Calculated properties

Fe2ScLiO4 in #123 by PET-OMat-S (machine-learned potential) (remark: without LO-TO splitting) -> top optical phonon 646 cm⁻¹
Al4P3N in #215 by r2SCAN (remark: without LO-TO splitting) -> top optical phonon 525 cm⁻¹
tetragonal germania, initial symmetry Pnnm by PBE (remark: without LO-TO splitting) -> top optical phonon 786 cm⁻¹ [lab value: highest zone-centre phonon = 873 cm⁻¹ (rutile-type, 300 K, micro-Raman spectroscopy)]
Au2RbK in #225 by PBEsol+D3 (remark: without LO-TO splitting) -> top optical phonon 138 cm⁻¹
IrTaO4 in #65 by r2SCAN (remark: without LO-TO splitting) -> top optical phonon 752 cm⁻¹
Al2CuRh in #225 by PET-OMat-S (machine-learned potential) (remark: without LO-TO splitting) -> top optical phonon 297 cm⁻¹
wurtzite SiGe, -2.4% isotropic strain within the (11-20) plane by PET-OMAD-S (machine-learned potential) (remark: without LO-TO splitting) -> top optical phonon 411 cm⁻¹ [lab value: Si0.5Ge0.5 (diamond-type random alloy, Fd-3m): highest zone-centre phonon = 490 cm⁻¹ (film, 300 K, Raman scattering)]
MgCoO2 in R-3m by MACE-MPA-0 (machine-learned potential) (remark: without LO-TO splitting) -> top optical phonon 524 cm⁻¹